According to MEAM (force field), MnFe3Ni4 (P2/m) (biaxially strained by -1.5% in the (001) plane) has a strain energy of 5.447 meV atom⁻¹ and an average in-plane stress (tensile positive) of -5.215 GPa.

According to WC, ReO3-type WO3 (biaxially strained by +0.8% in the (110) plane) (remark: without LO-TO splitting) has an ω_max(Γ) of 600 1/cm.

According to SevenNet-0 (machine-learned potential), Ti5S8 (C2/m) (-1.2% biaxial strain in the (001) plane) has a cell volume per atom of 18.0 Å³/atom.

According to DFT (PBEsol), CoPd3 (P4/mmm) (on the lattice of CoNi3) has a density of electronic states g(E) within roughly 0.2 eV on either side of the Fermi level of 1.279 states/eV per atom, a mean carrier speed at the Fermi energy of 2.902 10⁵ m/s and a spin polarization P close to the Fermi level of -14.66 %.

At the DFT (PBEsol) level, chalcopyrite CdSiAs2 (I-42d) (remark: without LO-TO splitting) shows an ω_max(Γ) of 381 1/cm.

At the DFT (r2SCAN) level, rock-salt HfN (Fm-3m) shows a K_0 of 292 GPa. Measurements on it find a bulk modulus of 260 GPa.

According to DFT (r2SCAN), WCr3O8 (Pm) (remark: doubtful: it includes the strain energy of another functional's geometry) has an E_f of -2.19 eV per atom.

According to MACE-MPA-0 (machine-learned potential), MoZrN2 (P-6m2) (remark: doubtful: it relaxed to a cell whose proportions differ from the given one's by over 8%) has a lowest zone-centre optic mode frequency (negative when imaginary) of -87.67 1/cm.

At the PBE+U level, Sb2Co2Ga2O9 (Pbam) shows a unit-cell edge length a of 7.920 Å, a b lattice parameter of 8.019 Å and a unit-cell parameter c of 5.857 Å.

At the HSE06@PBE level, a sheet of Pt3TeSSe4 (-0.8% uniaxial strain along a shortest lattice vector) (remark: doubtful) shows an ionization potential (IP) of 5.92 eV.

According to WC, TaSiC2 (P3m1) has a density of electronic states g(E) within roughly 0.2 eV on either side of the Fermi level of 0.491 states/eV per atom and a mean carrier speed at the Fermi energy of 3.309 10⁵ m/s.

At the PBE0@PBE level, MgCd2ZnO4 (Amm2) shows a computed band-gap energy of 2.57 eV.